First-principles data

Formula  Symmetry  System  Theory  Remark  Result  observed
LaCo₃  R3̄m  -  r2SCAN  -  net magnetic moment 0.00 μB per atom  -
Ba₂InSbSe₅  Cmc2₁  -  r2SCAN+rVV10  -  formation energy -1.40 eV per atom  -
LaReSi  P4/nmm  (001)-oriented surface  r2SCAN  -  surface energy 0.51 J/m²  -
YRh3B2  P6/mmm  -  r2SCAN  -  density 8.87 g/cm³; energy above competing phases -1 meV/atom; cohesive energy 6.24 eV/atom; states at Fermi level 0.37 per eV per atom  -
LaFe₂P₂  I4/mmm  -  r2SCAN  -  density 6.14 g/cm³; energy above competing phases 7 meV/atom; cohesive energy 4.92 eV/atom; states at Fermi level 0.43 per eV per atom  -
Cs₂TeF₆  P6₃mc  -  r2SCAN+rVV10  -  net magnetic moment 0.00 μB per atom  -
CaSiSe₃  C2/c  -  HSE06  -  calculated band gap 2.55 eV  -
SnS containing 10^19.25 Na atoms/cm³, grown at 250 °C and anion richness 1 (0 = anion-poor, 1 = anion-rich)  -  -  Ours   (r2SCAN)  an upper limit  log10 of the compensating charge per cm³ 12  -
Th₂PbN  P4/nmm  -  r2SCAN  -  density 11.04 g/cm³; energy above competing phases 8 meV/atom; cohesive energy 6.00 eV/atom; states at Fermi level 0.48 per eV per atom  -
PbGeO₃  R3̄  -  r2SCAN+rVV10  -  hole mass in the lightest direction 0.78 mₑ; hole mass in the heaviest direction 1.15 mₑ; density-of-states mass of the holes 0.99 mₑ; holes' distance to the next band at their edge 1.04 eV; holes' least distance to the next band, among the states near their edge 0.88 eV; distance from the holes' edge to the other spin's 0.00 eV  -
Re₃P₇  Im3̄m  (211)-oriented surface, different surface termination  r2SCAN  -  surface energy 1.03 J/m²  -
CsCaBi  P4/nmm  -  r2SCAN+rVV10  -  formation energy -0.93 eV per atom  -
4H-SiC, doped with 10^20.2 cm⁻³ Al, grown at 2200 °C with anion share 1 and 10^−1 bar of hydrogen, annealed at 1200 °C  -  -  HSE06 defect energies in mass action  hydrogen from H2 or its compound with the anion, whichever gives it the lower chemical potential  log10 of the holes per cm³ 19.21; supersaturation -0.0959 eV  -
CaScRh2  Fm-3m  -  r2SCAN  -  net magnetic moment 0.00 μB per atom  -
PbZrO3  R3c  -  r2SCAN  -  volume 14.6 Å³ per atom  PbZrO3 (Pbam): volume = 14.25 Å³/atom (300 K, diffraction)
Si: silicon with 1 In and 2 Si added, in charge state +2, structure f9dcdc  -  -  Ours   (PBEsol)  -  energy from the start -0.41 eV  -
NaLiTiF₆  P312  (112̄2)-oriented surface, against: InP  r2SCAN+rVV10  -  ionisation energy by the slab's functional 10.30 eV; electron affinity by the slab's functional 4.72 eV  -
Zr₂C  P3̄m1  interstitial He  r2SCAN  -  volume that one added He atom takes up 3.4 Å³  -
RuAl alloyed with 1.5% Au occupying Ru sites  -  -  PBE  -  antiphase boundary energy on the glide plane 762 mJ/m²; antiphase boundary energy on the cross-slip plane 1020 mJ/m²; change of the lattice constant by the solute 0.124 %; site-exchange energy 3.15 eV  -
AgInS2  Pna21  interstitial H  the study of a defect (r2SCAN+rVV10, against HSE06's band edges)  -  defect's formation energy in mid-gap, under the growth that favours it 1.05 eV  -
K₂PtBr₆  P4/mnc  -  r2SCAN+rVV10  -  net magnetic moment 0.00 μB per atom  -
Ca3Ir4Ge4  I-43m  (110) surface, another cut  r2SCAN+rVV10  -  work function 3.22 eV  -
tantalum-doped MoS₂ with a dopant concentration of 10^20.7 cm⁻³, annealed at 600 °C after growth at 600 °C, an anion share of 1 and a hydrogen partial pressure of 10^−4 bar  -  -  VASP (PBEsol with hybrid band edges)  hydrogen from H2 or its compound with the anion, whichever gives it the lower chemical potential; in holes, at the solubility limit  log10 of the doping limit per cm³ 18.64  -
BaPd₂Ga₂  C2/c  -  r2SCAN  -  density 7.23 g/cm³; energy above competing phases 20 meV/atom; cohesive energy 3.90 eV/atom; states at Fermi level 0.39 per eV per atom  -